DFT results

formula  space group  case  experiment  theory  remark  highest-frequency Γ mode without LO–TO splitting [cm⁻¹]
wurtzite AlSb  P63mc  -1.5% biaxial strain in the (0001) plane  unstrained AlSb (F-43m): highest zone-centre phonon = 319 cm⁻¹ (infrared reststrahlen reflectivity)  GGA-PBEsol  without LO-TO splitting  325
gallium(III) nitride (GaN)  -  -  highest zone-centre phonon = 692 cm⁻¹ (300 K, inelastic x-ray scattering)  r²SCAN  without LO-TO splitting  697
2H-WSSe  P63mc  (0001) biaxial strain, ε = +2%  WSSe (Janus 2H-type monolayer, P3m1): highest zone-centre phonon = 420 cm⁻¹ (monolayer, 298 K, Raman)  GFN1-xTB (tight binding)  doubtful: it relaxed to a cell whose proportions differ from the given one's by over 8%; without LO-TO splitting  410
tetragonal Hf2Cd  I4/mmm  -  -  GGA-PBE  without LO-TO splitting  142
B2 DyZn  -  -  -  GGA-PBE  without LO-TO splitting  128
tetragonal Zn2SSe  P-4m2  (001) biaxial strain, ε = +1%  -  GGA-PBE  without LO-TO splitting  266
tetragonal CaCu2P2  I4/mmm  at the lattice parameters of CaPd2P2  -  GGA-PBEsol  without LO-TO splitting  352
rhombohedral BaSrF4  R-3m  -  -  optB88-vdW  without LO-TO splitting  313